DFT results

DFT (LDA) run on LaPbAlTiO6 (F-43m) finished: cell volume per atom = 11.1 Å³/atom
DFT-PBEsol run on orthorhombic ordered AlP0.25Sb0.75 (Pmm2), -1% isotropic strain within the (001) plane finished: maximum distance from Sb to its first-shell neighbors = 2.682 angstrom, strain perpendicular to the (001) plane = 1.019 %
DFT-PBEsol run on LaNi2P2 (I4/mmm) finished: cell volume per atom = 14.9 Å³/atom; vs observed: volume 15.47 Å³/atom (diffraction)
DFT-PBEsol run on orthorhombic PtSi (platinum monosilicide) (Pmmn), lattice parameters set to NiSi values finished: D(E) averaged from about 0.2 eV below to about 0.2 eV above EF = 0.099 states/eV per atom
DFT-PBE run on Pb2HfSnO6 (Pmm2) finished: average electron effective mass = 0.44 m0
DFT (LDA) run on tetragonal NiCo5Fe2 (P4/mmm) finished: total magnetic moment per atom = 1.61 Bohr magnetons per atom
DFT-PBE run on tetragonal Al2NiNb (I-4m2) finished: D(E) averaged from about 0.2 eV below to about 0.2 eV above EF = 0.847 states/eV per atom
SevenNet-l3i5 (machine-learned potential) run on orthorhombic Cu3Pt3Co (Imm2), +0.75% isotropic strain within the (001) plane finished: energy relative to the unstrained structure = 0.972 meV atom⁻¹, mean in-plane normal stress in the tension-positive convention = 1.581 GPa
DFT-PBE run on Fe6GaSn (P-6m2), spins ferromagnetic finished: cell volume per atom = 13.0 Å³/atom
DFT (LDA) run on ilmenite-type magnesium metagermanate finished: D_calc = 5.083 g/cc, ⟨dNN⟩ = 1.883 angstrom, a = 4.912 angstrom, c lattice constant = 13.60 angstrom, average distance from the Ge site to its 6 nearest neighbors = 1.897 angstrom; vs observed: density 4.97 g/cm³ (ilmenite), a = 4.936, c = 13.76 Å (ilmenite)
DFT (LDA) run on cubic tripotassium bismuthide, [110] axis strained uniaxially by +2% (remark: without LO-TO splitting) finished: highest phonon wavenumber at q = 0 (without LO–TO splitting) = 121 cm-1
HSE06@PBE run on Ga3Al3As2N4 (Cm) finished: calculated minimum vertical band gap = 2.889 eV
PBE+D3(BJ) run on trigonal PtSn2S4Se2 (P3m1), 2 GPa finished: a = 3.684 angstrom, c lattice constant = 15.75 angstrom, D_calc = 6.445 g/cc, ⟨dNN⟩ = 2.547 angstrom, minimum first-shell coordination distance d_min of Sn = 2.573 angstrom, maximum distance from Sn to its first-shell neighbors = 2.671 angstrom
DFT-PBE run on trigonal GaScCu2O4 (P-31m) finished: E_form = -1.81 eV atom⁻¹
PET-OMat-S (machine-learned potential) run on monoclinic ordered Sn0.1Si0.4Ge0.5 (Cm), [010] axis strained uniaxially by -1.5% finished: cell volume per atom = 23.1 Å³/atom
DFT-PBE run on hexagonal ordered Sn0.5Si0.5C (P63mc) finished: calculated bandgap energy = 1.13 eV
DFT-PBEsol run on trigonal ordered Mg0.5Cd0.5Te (P3m1) finished: cell volume per atom = 33.8 Å³/atom
DFT-PBEsol run on trigonal BiSbTe (P3m1), [1-100] axis strained uniaxially by +1.5% finished: mean lateral strain ε_lat = -0.579 %
DFT-PBE run on tetragonal NiCoHfSi2 (I-4m2), [001] axis strained uniaxially by -3% finished: total magnetic moment per atom = 0.15 Bohr magnetons per atom
DFT-PBEsol run on Pb2TiNbO6 (P4/mmm) finished: cell volume per atom = 12.6 Å³/atom
DFT (r2SCAN) run on BaCaZr2O6 (P4/mmm) finished: D_calc = 5.259 g/cc, ⟨dNN⟩ = 2.237 angstrom, a = 4.160 angstrom, c lattice constant = 8.316 angstrom, average distance from the Ca site to its 12 nearest neighbors = 2.900 angstrom
B3LYP run on w-aluminium nitride, (10-10)-plane biaxial strain: +1%, cell clamped out of plane finished: calculated minimum vertical band gap = 5.841 eV; vs observed: unstrained AlN (hexagonal, P63mc): band gap 6.0 eV
rev-vdW-DF2 run on rhombohedral GeSc2S2Te2 (R3m) finished: D(E) averaged from about 0.2 eV below to about 0.2 eV above EF = 0.846 states/eV per atom
revTPSS run on monoclinic PtHfS4 (P2/m), [001] axis strained uniaxially by -4.5% (remark: doubtful) finished: average electron effective mass = 0.44 m0
DFT (r2SCAN) run on monoclinic NbW3O8 (P2/m) finished: E_form = -2.18 eV atom⁻¹
DFT-PBEsol run on hexagonal SiO2 (silicon(IV) oxide) (P6522) finished: a = 7.333 angstrom, c lattice constant = 7.048 angstrom, D_calc = 1.824 g/cc, ⟨dNN⟩ = 1.611 angstrom, minimum distance from Si to any other atom = 1.611 angstrom; vs observed: SiO2 (amorphous, fused quartz glass): density 2.2 g/cm³ (293 K)
DFT-PBEsol run on tetragonal ordered SnS0.8Te0.2 (I4/m), lattice parameters set to Pb5S4Te values finished: calculated bandgap energy = 0.00 eV
vdW-DF-cx run on PdCo7 (Fmmm) finished: cell volume per atom = 11.1 Å³/atom
DFT-PBE run on AgCu2AuSn2 (I4mm), +2% biaxial strain in the (100) plane finished: cell volume per atom = 19.2 Å³/atom
DFT-PBE run on MgZnO2 (P3m1), +3% biaxial strain in the (0001) plane finished: total (electronic + ionic) dielectric constant = 8.6
DFT-PBEsol run on orthorhombic ordered Si0.5Ge0.5 (Pmma), [001] axis strained uniaxially by +1.2% finished: cell volume per atom = 21.6 Å³/atom
DFT-PBEsol run on monoclinic Fe3Mn (P2/m) finished: total magnetic moment per atom = 1.78 Bohr magnetons per atom